Simulation summary

Q: What does rev-vdW-DF2 give for rock-salt BaO?
A: The density ρ is 6.031 g/cm^3, the mean distance to the closest neighbouring atom is 2.764 Å, the a-axis length is 5.527 Å and the mean bond length between the Ba site and its 4 nearest neighbours is 2.764 Å.
Measurements on it find a density of 5.992 g/cm³ (cubic, single crystal, 298 K) and a = 5.52 Å.

Task: estimate the PET-MAD-S 1.6 (machine-learned potential) result for Lu3InN4 (Cmmm).
Answer: total energy with respect to the C2/m configuration with 42% unlike-atom pairs 0.553 meV/atom

Task: estimate the GFN1-xTB (tight binding) result for Nb2Mo2Se7Te (Pm) (remark: doubtful: it relaxed to a cell whose proportions differ from the given one's by over 8%).
Answer: K0 56 GPa

Task: estimate the PBE+SOC result for tetragonal WSi2 (I4/mmm) (uniaxial strain ε = -3% along [100]).
Answer: near-Fermi-level density of states (DOS, window half-width ≈ 0.2 eV) 0.113 states/eV per atom

Task: estimate the PBE result for NbW (Cmme) (remark: without LO-TO splitting).
Answer: highest-frequency Γ mode without LO–TO splitting 220 cm⁻¹

Q: What does PBEsol give for Fe2RhCo (Cmmm)?
A: The volume per atom is 12 Å³/atom.

Q: What does r2SCAN give for NiAl (P213)?
A: The near-Fermi-level density of states (DOS, window half-width ≈ 0.2 eV) is 0.273 states/eV per atom and the Tm is 1645 K.
Experiment gives NiAl (Pm-3m) a melting point of 1955 K (differential thermal analysis).

Q: What does r2SCAN give for a 2D sheet of SnTe2 (remark: doubtful: the gap is so narrow that the bands may be crossed or inverted)?
A: The calculated Eg^dir is 0.472 eV.

Q: What does PBE+D3(BJ) give for In2SeS (P-6m2) (under biaxial strain of -1.6% in the (0001) plane)?
A: The a-axis length is 3.881 Å, the c-axis lattice parameter is 16.59 Å, the density ρ is 5.227 g/cm^3, the mean distance to the closest neighbouring atom is 2.578 Å, the shortest In–neighbor distance in the first coordination shell is 2.532 Å and the first-shell In bond distance (max.) is 2.787 Å.

Q: What does PBEsol give for YCuOS (Pmm2) (+1.6% biaxial strain in the (001) plane)?
A: The a-axis length is 3.880 Å, the lattice parameter b is 4.301 Å, the c-axis lattice parameter is 4.028 Å, the density ρ is 4.954 g/cm^3, the mean distance to the closest neighbouring atom is 2.181 Å and the shortest S–neighbor distance in the first coordination shell is 2.352 Å.

Task: estimate the PBE+D3(BJ) result for InGa3SeS3 (P3m1) (remark: without LO-TO splitting).
Answer: highest-frequency Γ mode without LO–TO splitting 337 cm⁻¹

Task: estimate the PBE+D3(BJ) result for W2S3Te (Pmc21) (uniaxial strain ε = -3.6% along [100]) (remark: without LO-TO splitting).
Answer: highest-frequency Γ mode without LO–TO splitting 418 cm⁻¹